Simulation summary

When AuCoF$_6$ (No. 2) is calculated with r²SCAN+rVV10, the net spin moment is 0.50 μB/atom.
In the lab, ZnS (F-43m) shows a volume of 20.51 Å³/atom (diffraction). When zinc-blende ZnS (No. 216) is calculated with HSE06, the volume is 20.0 Å^3/atom.
We ran HSE06 on the (11$\bar{2}$0) surface of MgZnIn (No. 187) (13.9-Å-thick slab) (remark: doubtful: it includes the strain energy of another functional's geometry) and found that its surface formation energy is 0.59 J m-2.
When a (100)-oriented film of TlCu$_3$Se$_2$ (approximately 14 Å thick, with S on the outermost Se sites) is calculated with HSE12s, the electron affinity is 3.45 eV.
We ran optPBE-vdW on Mo$_3$Ga$_4$ (No. 71) and found that its density of electronic states g(E) within roughly 0.4 eV on either side of the Fermi level is 0.583 states/eV per atom.
We ran r²SCAN+SOC on Sr$_2$CaPt$_7$Al$_2$ (No. 166) (remark: doubtful: it includes the strain energy of another functional's geometry) and found that its enthalpy of formation is -1.01 eV/atom.
We ran PBEsol on a neutral Zr-on-Hf antisite defect (site 1 of 2) in ordered Hf$_{0.75}$Zr$_{0.25}$O$_2$ (No. 111) (supercell size: 24 atoms, reference: pure elements) and found that its formation energy E$_f$ is 0.07 eV.
When CsRb2K2LiBi2 (R-3m) is calculated with rev-vdW-DF2, the Hill-averaged shear modulus G$_H$ is 5.20 GPa, the modulus of elasticity (Hill average) is 13.51 GPa, the elastic constant C$_{11}$ is 24.64 GPa, the elastic constant C$_{12}$ is 7.51 GPa, the elastic constant C$_{13}$ is 2.89 GPa and the elastic constant C$_{33}$ is 24.94 GPa.
We ran r2SCAN on neutral interstitial F in ordered Ga$_{0.2}$Al$_{0.8}$N (No. 8) (periodic cell with 50 atoms) (remark: doubtful) and found that its net spin magnetisation per cell is 0.296 μ_B and its maximum site-projected spin moment is 0.041 μ_B.
When a neutral In vacancy (next to 12 Cu, 1 In and 3 Sn) in Cu8In3Sn (P3m1) (36-atom cell, from the pure elements) is calculated with HSE06 (remark: doubtful: it includes the strain energy of another functional's geometry), the formation energy E$_f$ is 0.33 eV.
We ran r²SCAN+D3(BJ) on a substitutional Ga impurity at the Zn site in chalcopyrite zinc tin arsenide (No. 122) (substitution level 1/8) (remark: doubtful) and found that its substitution energy E$_{sub}$ is 0.56 eV.
We ran PBEsol+SOC on the (110) surface of Fe$_5$Al$_4$Si (No. 123) (4.0-Å-thick slab) and found that its maximum site-projected spin moment is 2.020 μ_B and its maximum absolute local orbital moment is 0.065 μ_B.
We ran r2SCAN on Ru$_6$CuRhAl$_{16}$ (No. 12) and found that its enthalpy of formation is -0.68 eV/atom.
We ran r²SCAN+rVV10 on a substitutional S impurity at the O site (site 4 of 4) in Ba$_2$V$_5$O$_9$ (No. 123) (substitution level 1/18) and found that its density of electronic states g(E) within roughly 0.4 eV on either side of the Fermi level is 0.374 states/eV per atom.
In the lab, bulk CaCuO2 (P4/mmm) shows a band gap of 1.5 eV. We ran HSE06 on the (001) surface of CaCuO$_2$ (No. 63) (5.7-Å-thick slab) and found that its calculated band gap is 0.00 eV.
When the (111) surface of Cs2TaI6 (Fm-3m) (13.1 Å film) is calculated with r2SCAN, the mean nearest-neighbour distance is 3.072 Å, the slab thickness between the outermost nuclei is 9.989 Å and the shortest interatomic distance is 2.792 Å.
We ran PBEsol on Bi$_3$ScO$_6$ (No. 148) and found that its volume is 15.7 Å^3/atom.
When the (100) surface of Zr$_2$AgAl (No. 139) (4.3-Å-thick slab) is calculated with mBEEF, the work function Φ is 3.68 eV.
We ran r2SCAN on MnCu2Zn6 (C2/m) (remark: not the ground state) and found that its net spin moment is 0.42 μB/atom.
When the (10$\bar{1}$0) surface of FeCo$_8$Ni$_3$ (No. 162) (3.7-Å-thick slab) is calculated with PBEsol, the net spin moment is 1.61 μB/atom.
Measurements on RuSi (P213) find a band gap of 0.31 eV (activated resistivity). When B20 ruthenium monosilicide is calculated with HSE06, the calculated largest gap near E$_F$ is 0.775 eV and the calculated E$_{LUMO}$ − E$_{HOMO}$ is 0.775 eV.
When a substitutional La impurity at the Ca site in CaCu$_2$O$_3$ (No. 59) (substitution level 1/8) is calculated with TM, the density of electronic states g(E) within roughly 0.4 eV on either side of the Fermi level is 0.314 states/eV per atom.
We ran HISS on CaPd$_4$P$_2$ (No. 136) and found that its calculated band gap is 0.00 eV.
When Cd$_4$HgSSe$_4$ (No. 44) is calculated with PET-OMat-S (machine-learned potential), the wavenumber of the lowest-lying optical phonon at the Brillouin zone centre (negative if imaginary) is 24.69 cm-1.
We ran HSE06 on a substitutional vanadium impurity at the Ti site in Ti$_2$In (No. 139) (substitution level 1/18) (remark: doubtful: the cells may be in different spin or electronic states, so their differences needn't come from the stated change) and found that its substitution energy E$_{sub}$ is -0.90 eV.
When As substituting for S (site 3 of 3) in Ag2GaS3 (Cc) (1 in 24) is calculated with TM, the density of electronic states g(E) within roughly 0.4 eV on either side of the Fermi level is 0.536 states/eV per atom.
When NiN$_2$S$_2$ (No. 12) is calculated with LDA (remark: doubtful: it relaxed to a cell whose proportions differ from the given one's by over 8%), the enthalpy of formation is -0.33 eV/atom.
We ran r2SCAN on Mg2PtPd3 (Cmmm) and found that its unit-cell edge length a is 4.015 Å, its unit-cell parameter b is 12.21 Å and its length of lattice vector c is 3.775 Å.
We ran PBEsol on Mn$_3$Fe$_4$ (No. 139) and found that its wavenumber of the lowest-lying optical phonon at the Brillouin zone centre (negative if imaginary) is 140.5 cm-1.
When a substitutional Ru impurity at the vanadium site in magnesium orthovanadate (Mg$_3$V$_2$O$_8$) (No. 64) (substitution level 1/4) is calculated with revTPSS, the calculated E$_{LUMO}$ − E$_{HOMO}$ is 0.152 eV.
We ran SCAN+rVV10 on Ge$_8$SnSe$_7$ (No. 1) (close dopant pair) and found that its calculated E$_{LUMO}$ − E$_{HOMO}$ is 0.000 eV.
When LiOsCl$_6$ (No. 12) is calculated with r²SCAN+rVV10, the unit-cell edge length a is 6.153 Å, the unit-cell parameter b is 10.47 Å and the length of lattice vector c is 6.068 Å.